DFT results

| Crystal | Symmetry | Case | experiment | Functional | Remark | Result |
|---|---|---|---|---|---|---|
| Ba3SrZr2Nb2O12 | I4mm | - | - | r2SCAN | doubtful: it includes the strain energy of another functional's geometry | formation energy -3.33 eV/atom |
| PbCaTi2O6 | P4/mmm | at 3 GPa | - | PBEsol | - | volume 11.5 Å³/atom |
| InGa5Al2N8 | Cm | - | - | PBE | - | volume 12.0 Å³/atom |
| Tl2Te5 | I4/m | - | - | LAK | - | hole mass (harmonic mean over directions) 0.391 m_e |
| Mg2ZrTiO6 | I4mm | at 5 GPa | - | PBE | - | density 3.644 g/cm³; mean distance to the nearest neighbour 1.917 Å; shortest distance from Ti to another atom 1.740 Å |
| Ag2PbGeS4 | C2/m | - | Ag2PbGeS4 (phase not stated): formation enthalpy -303.6 kJ/mol, or -0.3933 eV/atom (298 K, saturated solid solution based on the compound, extrapolated from 240-290 C, EMF) | revPBE | doubtful: it includes the strain energy of another functional's geometry | formation energy -0.10 eV/atom |
| V2O5 | Cmmm | on the lattice of Ta2O5 | - | PBE | - | density of states within about 0.2 eV of the Fermi level 0.326 states/eV per atom |
| BSbO4 | I41/amd | - | - | PBEsol | - | hole mass (harmonic mean over directions) 1.707 m_e; shear modulus (Hill average) 129.4 GPa; Young's modulus (Hill average) 326.5 GPa; elastic constant C11 443.7 GPa; elastic constant C12 12.10 GPa |
| cubic rubidium triiodoplumbate | - | on the lattice of CsPbI3 | - | r2SCAN | - | mean distance to the nearest neighbour 3.438 Å; mean distance from the Rb site to its 12 nearest neighbours 4.490 Å |
| Hf2Zr2SnO10 | R-3m | - | - | r2SCAN | doubtful: it includes the strain energy of another functional's geometry | formation energy -3.28 eV/atom |
| Li9Sn4 | P63/mmc | - | - | MACE-MPA-0 (machine-learned potential) | - | bulk modulus 27 GPa |
| YAl2Si2 | P-3m1 | - | a = 4.195, c = 6.581 Å (powder, X-ray diffraction) | r2SCAN | - | density 3.307 g/cm³; mean distance to the nearest neighbour 2.590 Å; lattice constant a 4.180 Å; lattice constant c 6.604 Å; mean distance from the Y site to its 6 nearest neighbours 2.969 Å |
| CoPd | R-3m | -1.5% uniaxial strain along [0001] | unstrained Pd0.5Co0.5 (alloy): band gap 0 eV (metallic, no gap) | RPBE | - | theoretical band gap 0.00 eV |
| YScAlN3 | Imm2 | - | - | SevenNet-0 (machine-learned potential) | without LO-TO splitting | highest zone-center phonon frequency 601 cm-1 |
| Sn2PbSi | P-4m2 | - | - | BLYP | - | elastic constant C33 48.42 GPa; elastic constant C44 23.14 GPa; Poisson's ratio (Hill average) 0.256; longitudinal speed of sound in a polycrystal 3.208 km/s; transverse speed of sound in a polycrystal 1.836 km/s; elastic Debye temperature 182.7 K |
| CdHg3STe3 | Pmm2 | +2.25% uniaxial strain along [100] | - | PBE | - | energy relative to the unstrained cell 1.879 meV/atom; uniaxial stress, positive in tension 0.759 GPa |